DFT results

PBEsol predicts that the (5 5 -2) face of tungsten in Im-3m, no. 229 (unreconstructed, vicinal to (110)) (remark: not checked against measurements) has a work function φ of 4.44 eV. rev-vdW-DF2 predicts that a (101) slab of molybdenum disilicide in I4/mmm, no. 139 (outer planes as cut: Si/Mo/Si/Si at depths of 0.0/1.0/2.0/3.0 Å, axes: 3.2 × 3.2 × 7.9 Å) (remark: not checked against measurements) has a work function φ of 5.15 eV. When MoSi2 (I4/mmm) is measured, the work function is 4.5 eV. LDA on rescaled PBEsol geometries predicts that a (210) slab of copper in Fm-3m, no. 225 (unreconstructed, vicinal to (110)) (remark: not checked against measurements) has a work function φ of 4.67 eV. Experimentally, it has a work function of 4.37 eV ((210) face). r2SCAN+rVV10//rev-vdW-DF2 predicts that the (110) surface of CuAl in C2/m (outer planes as cut: Al/Cu/Al/Cu at depths of 0.0/0.5/0.8/1.0 Å, axes: 12.1 × 4.1 × 6.9 Å) (remark: not checked against measurements) has a work function φ of 4.58 eV.